DFT results

compound & space group & system & functional & atomic volume [Å³/atom] & expt. \\
\hline
C$_{22}$H$_{14}$N$_{2}$ & P2$_{1}$/c, No. 14 & external pressure of 2 GPa & r²SCAN+rVV10 & 8.2 & C22H14N2 (P21/c) at ambient pressure: volume 9.59 Å³/atom (293 K, diffraction) \\